DFT-PBEsol predicts that NiAs-type NiBi(112̄0) (film thickness 4.1 Å) has a γ_surf of 0.71 J/m².
DFT-PBE predicts that B2 CoAl(110) (Pm3̄m, no. 221) (film thickness 8.1 Å) has a DOS near E_F (about ±0.2 eV) of 0.744 states/eV per atom.
DFT-PBEsol predicts that MgHfRe2Fe2 (Pm) has a DOS near E_F (about ±0.4 eV) of 0.906 states/eV per atom, a spin polarization ratio near the Fermi energy of -4.19 % and a maximum local spin moment of 1.188 Bohr magnetons.
DFT (LDA) predicts that the (11-20) surface of alpha-NiS (P63/mmc) (8.5 Å film) has a DOS near E_F (about ±0.4 eV) of 0.744 states/eV per atom.
DFT-PBEsol gives FeSi-type AuBe(001) (film thickness 4.7 Å) a work function φ of 4.85 eV.
hybrid DFT (HSE06) predicts that SrZrO₃ (Imma, no. 74) has a computed energy gap of 5.10 eV.
DFT (LDA) gives an isolated sheet of PbCdTe₂ (R3m, no. 160) (2 ML) (remark: doubtful) an ionization energy of 5.02 eV.
PW91 predicts that TaC (P6₃mc, no. 186) has a DOS near E_F (about ±0.4 eV) of 0.353 states/eV per atom.
PBE0@PBE gives the (100) surface of CdZnTe2 (Pmn21) (9.0 Å film) a CBM depth below vacuum of 3.01 eV.
GW (G0W0 from PBE) gives ordered LiBr₀.₇₅Cl₀.₂₅ (Pm3̄m, no. 221) a computed energy gap of 7.43 eV.
HSE06@PBE gives a neutral Zn-on-Mg antisite (Zn(Mg)) in MgZnSi₂O₆ (R3, no. 146) (calculated in a cell of 40 atoms) a computed maximum gap around the Fermi energy of 6.470 eV and a computed highest occupied to lowest unoccupied eigenvalue gap of 6.470 eV.
r2SCAN+rVV10 predicts that substitutional Bi on the Te site (Bi(Te)) in ordered GaTe₀.₅Se₀.₅ (P6̄m2, no. 187) (1 in every 8 substituted) (remark: doubtful: the moment doesn't fit the electron count, so bands are partly filled on this k-mesh) has a M_tot per cell of 0.556 Bohr magnetons and a maximum local spin moment of 0.214 Bohr magnetons.
DFT (r2SCAN) gives a neutral O vacancy (V(O)) (next to 1 Si) in Mg₄SnSiO₈ (F4̄3m, no. 216) (calculated in a cell of 28 atoms) a maximum atomic displacement in the host lattice of 0.103 angstrom.
SCAN gives Al₂GaP₂As(112̄0) (P3m1, no. 156) (film thickness 3.9 Å) an ionization energy of 5.99 eV.
LAK predicts that a neutral Pd vacancy (V(Pd)) in SrPd₂Ge₂ (I4/mmm, no. 139) (calculated in a cell of 25 atoms) has a DOS near E_F (about ±0.4 eV) of 0.520 states/eV per atom.
DFT-PBEsol gives Al₂SiO₅(001) (Cmcm, no. 63) (film thickness 9.1 Å) a γ_surf of 1.35 J/m².
SevenNet-l3i5 (machine-learned potential) gives a neutral O vacancy (V(O)) (site 2 of 4) in Ga₂SiO₅ (Pnma, no. 62) (relative to the pure elements, supercell of 32 atoms) a ΔE_f of 4.65 eV.
DFT (r2SCAN) predicts that Hf₆CN₅(100) (C2/m, no. 12) (film thickness 6.8 Å) has a γ_surf of 1.55 J/m².
DFT (LDA) gives ZnSiN2 (P3m1) a computed energy gap of 1.10 eV.
DFT-PBE predicts that HfTi₂VO₈ (Cm, no. 8) has a cell volume per atom of 12.7 Å^3/atom.
DFT (r2SCAN) gives InBr(010) (Cmcm, no. 63) (film thickness 18.1 Å) (remark: doubtful: it includes the strain energy of another functional's geometry) a γ_surf of 0.09 J/m².
SevenNet-0 (machine-learned potential) gives a neutral Mg vacancy (V(Mg)) in chalcopyrite MgSnP₂ (relative to the pure elements, supercell of 32 atoms) a ΔE_f of 3.05 eV.
DFT (LDA) predicts that an isolated sheet of HfSe₂ (P6₃/mmc, no. 194) (2 ML) has a CBM depth below vacuum of 5.81 eV.
DFT (r2SCAN) gives BePbAsP (R3m, no. 160) a DOS near E_F (about ±0.4 eV) of 0.084 states/eV per atom.
DFT (r2SCAN) predicts that TiBi₂AlO₆(112̄0) (R3̄, no. 148) (film thickness 8.3 Å) has a γ_surf of 0.78 J/m².
PET-OMat-S (machine-learned potential) gives RuCo₄(001) (C2/m, no. 12) (film thickness 15.8 Å) a γ_surf of 2.69 J/m².
MACE-MPA-0 (machine-learned potential) gives the neutral O interstitial (Oᵢ) in ordered Si₀.₅Ge₀.₅ (P1, no. 1) (32-site supercell, μ_Si at the Si-rich limit) a ΔE_f of -2.77 eV.
hybrid DFT (HSE06) predicts that substitutional Bi on the Ti site (Bi(Ti)) in Mg₂TiGeO₆ (R3, no. 146) (1 in every 4 substituted) has a computed maximum gap around the Fermi energy of 1.759 eV, a computed highest occupied to lowest unoccupied eigenvalue gap of 1.375 eV, a M_tot per cell of 1 Bohr magnetons and a maximum local spin moment of 0.185 Bohr magnetons.
PET-OMAD-S (machine-learned potential) predicts that an isolated sheet of TaSnSe₄ (P2/m, no. 10) (thickness 1 layer) (remark: doubtful: it includes the strain energy of another functional's geometry) has an enthalpy of formation of -0.53 eV per atom.
DFT-PBE predicts that LiH (Fm3̄m, no. 225) has a unit-cell parameter a of 4.021 angstrom. In the lab, it shows a = 4.086 Å (cubic).
HSE06@PBE gives clinopyroxene MgGeO3 (C2/c) a computed energy gap of 4.52 eV. In experiments on MgGeO3 (Pbca), the optical gap is 5.68 eV (polycrystal, 295 K, diffuse reflectance).
PBE+D3(BJ) predicts that an isolated sheet of CuSnO₂ (P4mm, no. 99) (2 ML) (remark: doubtful) has a work function φ of 4.99 eV.